Calculated properties

With r²SCAN, we obtain for PbCu2O2 (C2/c) a cell volume per atom of 15.0 A^3/atom. Measurements on it find a volume of 15.08 Å³/atom (diffraction). Calculations on Ca₂WAl (#10) with r²SCAN yield an enthalpy of formation of -0.03 eV/atom. Calculations on LuZrO₃F (#7) with r²SCAN yield an enthalpy of formation of -3.90 eV/atom. With r²SCAN+U+rVV10, we obtain for Bi₂FePdO₆ (#2) a volumetric mass density of 8.85 g/cm³ and an energy above the lowest-energy combination of other phases of 38 meV atom⁻¹. Calculations on chalcopyrite ZnSnN₂ with GGA-PBEsol yield a magnetic moment per atom of 0.00 μB/atom. Calculations on Y2RuO6 (C2/c) with r²SCAN yield an enthalpy of formation of -2.61 eV/atom. Calculations on Mg₃SbP (#32) with HSE06+D3 yield a magnetic moment per atom of 0.00 μB/atom. With r²SCAN, we obtain for IrCuSi2 (P21/m) a volumetric mass density of 9.08 g/cm³, a cohesive energy of the solid of 5.42 eV/atom and a DOS at the Fermi level of 0.361 per eV per atom. With r²SCAN, we obtain for CuMnN (#123) a largest atomic magnetic moment of 2.99 Bohr magnetons, a net magnetization of 0.00 T, a magnitude of the spin polarization at the Fermi level of 0.00 % and an E(lowest non-FM order) − E(FM) of -38 meV per magnetic atom. With r²SCAN, we obtain for the (010) surface of Li2Mn2GeO5 (Cmc21) a surface energy per unit area of 0.90 J/m². With r²SCAN+rVV10, we obtain for Zn2CrS4 (Pmn21) a volumetric mass density of 4.05 g/cm³, an energy above the lowest-energy combination of other phases of 115 meV atom⁻¹ and a cohesive energy of the solid of 3.62 eV/atom. With HSE, we obtain for ZnScGaZrN4 (Pc) a calculated band-gap energy of 3.90 eV.